Simulation summary

Cu6AgNi (#6), neutral vacant silver site (VAg), 32-atom cell / r²SCAN / density of states within about 0.4 eV of the Fermi level 0.446 states/eV per atom
Nb3W3PtAl (R3) / PET-OMat-S (machine-learned potential) / transverse speed of sound in a polycrystal 2.640 km/s / elastic Debye temperature 344.0 K
(001) PdPS surface (#198), 14.5 Å film / GGA-PBEsol / calculated band gap 0.00 eV; vs measured: bulk PdPS (Pbcn): band gap = 1.4 eV (single crystal, 300 to 450 K, thermal gap, twice the activation energy, resistivity vs temperature)
(110) Au2ZrMg3 surface (#26), 12.1 Å film / r²SCAN / density of states within about 0.2 eV of the Fermi level 0.513 states/eV per atom
AlFe2B2 MAB phase, nickel on the iron site (NiFe), 1 in 10 / TM / density of states within about 0.4 eV of the Fermi level 0.347 states/eV per atom / spin polarisation near the Fermi level 6.80 % / net spin moment of the cell 10.77 μB / largest spin moment on one atom 1.372 μB
Al2YLa (#123), lead on the aluminum site (PbAl), 1 in 16 / GGA-PBEsol / density of states within about 0.4 eV of the Fermi level 0.521 states/eV per atom
In5AgY (#123) / HSE / bulk modulus 56 GPa
Sc5As4Se (I4/m), (110) surface, 18.1 Å film / GGA-PBEsol / work function 3.90 eV
(100) SnPd8As2 surface (#2), 13.4 Å film / HSE (remark: doubtful: it includes the strain energy of another functional's geometry) / surface energy 1.15 J/m²
AlSiO3 (#162) / GGA-PBEsol / formation energy -2.66 eV per atom
CaPSe3 (#14) / GGA-PBEsol / lattice constant a 6.817 Å / lattice constant b 7.446 Å / lattice constant c 11.45 Å / density 4.256 g/cm³ / mean distance to the nearest neighbour 2.355 Å / β of the conventional cell 124.2 °; vs measured: a = 6.859 Å (single crystal, single-crystal X-ray diffraction, on the paper's own axes)
Au8Pd4Ca (#12), neutral vacant gold site (VAu) (14-fold site), 26-atom cell, from the pure elements / GGA-PBEsol / formation energy 0.96 eV
Pt6Mg2B (#123), neutral antisite platinum on the magnesium sublattice (PtMg), 36-atom cell, from the pure elements / PET-OMat-S (machine-learned potential) / formation energy 2.87 eV
(001) Ti2As surface (#139), 14.1 Å film / BEEF-vdW / work function 3.41 eV
Zn2Hg2SeTe3 (#115), antimony on the zinc site (SbZn), 1 in 8 / BEEF-vdW / calculated gap between filled and empty levels 0.000 eV
(11-20) Zn2Cd2MgSe5 surface (#160), 8.3 Å film / DFT-LDA / electron affinity 4.41 eV
Ca3Cu3Ga6Sn2Si (C2) / r²SCAN (remark: doubtful: the cell and its end members may not have kept one structure) / energy of mixing from CaCuGa2Si and CaCuGa2Sn in the Imm2 structure 3.777 meV/atom
Rb2LiTiCl6 (P-3m1) / HSE / formation energy -2.04 eV per atom
Al2RuTi (#216), neutral antisite titanium on the ruthenium sublattice (TiRu), 32-atom cell / LAK (remark: doubtful: the moment doesn't fit the electron count, so bands are partly filled on this k-mesh) / net spin moment of the cell 3.704 μB / largest spin moment on one atom 1.226 μB
(11-20) ordered Cd0.4Zn0.6Se surface (#160), 8.2 Å film / PET-MAD-S 1.6 (machine-learned potential) / surface energy 0.36 J/m²
ZrTe3 (#11), two-dimensional structure, 1 layer / r2SCAN+SOC (remark: doubtful) / work function 4.92 eV
ScSbSe2Te (Cm), sheet, 1 layer / HISS+SOC / calculated smallest direct gap 1.669 eV
PbY2Te4 (#2), neutral vacant tellurium site (VTe) (4-fold site), 35-atom cell, from the pure elements / HSE (remark: doubtful: it includes the strain energy of another functional's geometry) / formation energy 3.71 eV
D022 Al3Ti, ruthenium on the aluminum site (RuAl) (site 2 of 2), 1 in 27 / PET-OMat-S (machine-learned potential) / substitution energy 0.11 eV
Nb4C2SiGe (#187), phosphorus on the carbon site (PC), 1 in 8 / vdW-DF (remark: doubtful: it includes the strain energy of another functional's geometry) / substitution energy 0.86 eV
SnNbHf (#139) / PBEsol+DMFT / largest lasting moment of a d shell in the paramagnet 0.077 μB / largest instantaneous moment of a d shell 1.721 μB / mass enhancement of the quasiparticles 1.061
(110) Ir2Si surface (#225), 11.9 Å film / GGA-PBEsol / work function 5.15 eV
Al2InN3 (#9) / SG4 (remark: doubtful: it includes the strain energy of another functional's geometry) / formation energy -0.86 eV per atom
(100) SnCuAg2Te4 surface (#121), 12.2 Å film / DFT-LDA / work function 4.86 eV
(11-20) K3Cl2I surface (#164), 9.2 Å film / GGA-PBEsol / ionization energy 5.31 eV
(001) Sn6Co4Mg surface (#121), 4.7 Å film / r²SCAN / surface energy 1.24 J/m²
(11-20) BaLiP surface (#187), 4.4 Å film / r²SCAN / mean distance to the nearest neighbour 2.607 Å / distance between the film's outermost nuclei 2.615 Å / shortest distance between two atoms 2.317 Å